Calculated properties

| formula | symmetry | case | functional | remark | result | experiment |
|---|---|---|---|---|---|---|
| θ-MnN | - | +3% uniaxial strain along [110] | WC | - | density of states N(E) averaged over approximately E_F ± 0.4 eV 0.439 states/eV per atom; largest on-site spin moment 3.103 Bohr magnetons | unstrained MnN (theta-MnN, tetragonally distorted NaCl type, I4/mmm): ordered moment = 3.3 μB (for Mn, 300 K, neutron powder diffraction) |
| LaRu₂Ge₂N | Fmmm | - | BEEF-vdW | - | density of states N(E) averaged over approximately E_F ± 0.4 eV 0.596 states/eV per atom | - |
| Lu3ScB8 | P6/mmm | - | HSE06 hybrid DFT | - | density of states N(E) averaged over approximately E_F ± 0.4 eV 0.221 states/eV per atom; mixing enthalpy with respect to P6/mmm ScB₂ and P6/mmm LuB₂ 8.011 meV/atom | - |
| Hf₂Mn₂Al₃ | P6/mmm | - | DFT (PBEsol) | not the ground state | density of states N(E) averaged over approximately E_F ± 0.4 eV 0.801 states/eV per atom; spin polarization near E_F 10.13 %; G_VRH 70.99 GPa; Hill-averaged Young's modulus 174.7 GPa; elastic constant C11 180.2 GPa; elastic constant C12 73.20 GPa | - |
| Si₃C | P3m1 | at 9 GPa | GFN1-xTB (tight binding) | - | density of states N(E) averaged over approximately E_F ± 0.4 eV 0.361 states/eV per atom | - |
| WTe3Se8 | R-3m | at 2 GPa | DFT-LDA | - | density of states N(E) averaged over approximately E_F ± 0.4 eV 0.386 states/eV per atom | - |
| In₄Sn | C2/m | - | DFT-LDA | - | density of states N(E) averaged over approximately E_F ± 0.4 eV 0.444 states/eV per atom | - |
| HfTa2O4 | I41/amd | - | DFT-LDA | doubtful | density of states N(E) averaged over approximately E_F ± 0.4 eV 0.365 states/eV per atom | - |